Simulation summary

Formula, Symmetry, System, measured, Functional, Remark, Result
Li2O, No. 136, "(001) biaxial strain, ε = +3%", unstrained Li2O (Fm-3m): volume 8.19 Å³/atom (diffraction), DFT-LDA, -, volume per atom 9.5 A^3/atom
W2RuPt, No. 139, -, -, SevenNet-l3i5 (machine-learned potential), -, C44 116.9 GPa; Poisson's ratio (Voigt–Reuss–Hill average) 0.383; polycrystalline longitudinal elastic wave velocity v_l 4.775 km s⁻¹; transverse wave speed c_T in a polycrystalline solid 2.077 km s⁻¹; Debye temperature derived from elastic moduli 280.8 K
AlInGa2N2As2, No. 6, "(001)-plane biaxial strain: +4.5%, cell clamped out of plane", -, PET-OMat-S (machine-learned potential), without LO-TO splitting, highest Γ-point phonon frequency 486 cm^-1
SnS2, No. 14, -, SnS2 (P-3m1): smallest direct gap 2.88 eV (optical measurement), rVV10, -, calculated minimum direct band gap 1.241 eV
cubic antiperovskite Ca3GeO, No. 221, under 8 GPa pressure, -, DFT (PBEsol), without LO-TO splitting, highest Γ-point phonon frequency 430 cm^-1
Ti3Sn2S5Se5, No. 156, -, -, SOGGA, -, average DOS within approximately ±0.4 eV of the Fermi level 0.297 states/eV per atom
NiAl5, C2/m, -, -, r2SCAN meta-GGA, -, volume per atom 14.5 A^3/atom
TaVB4, No. 71, -, -, RPA@r2SCAN, -, E_form -0.69 eV/atom
HgInAlTe4, No. 82, -, -, optB88-vdW, -, reciprocal of the direction-averaged inverse hole effective mass 0.175 m₀; modulus of rigidity (Hill average) 15.87 GPa; isotropic Young's modulus in the Voigt–Reuss–Hill (VRH) scheme 41.78 GPa; C11 52.16 GPa; C12 26.40 GPa
In3AsSb2, No. 156, -, -, BLYP, -, volume per atom 36.9 A^3/atom
KRhSe2, No. 166, -, -, DFT (PBEsol), -, electron effective mass 0.28 m₀
ordered CdAs0.25P1.75, No. 3, -, -, r2SCAN meta-GGA, -, bulk elastic modulus 52 GPa
Sr2CaPbTe4, No. 10, uniaxial strain ε = +1% along [001], -, DFT (PBEsol), -, static dielectric constant κ 17.2
TaNb2Se6H3, No. 8, -, -, SevenNet-0+D3(BJ) (machine-learned potential), -, bulk elastic modulus 74 GPa
body-centered cubic Ta, -, uniaxial strain ε = +2.4% along [111], "unstrained Ta (Im-3m): electron–phonon coupling constant 0.73 (tunnelling); unstrained Ta (bcc, Im-3m): resistivity 13.1 μΩ cm, resistivity 12.4 μΩ cm (293 K)", r2SCAN meta-GGA, doubtful: two programs disagree under PBEsol, phonon resistivity ρ_ph perpendicular to c at T = 300 K 15.76 uOhm cm; phonon resistivity ρ_ph parallel to c at T = 300 K 15.53 uOhm cm; e-ph coupling constant 1.086
MgZnGe, F-43m, -, -, PET-OMAD-S (machine-learned potential), -, volume per atom 18.4 A^3/atom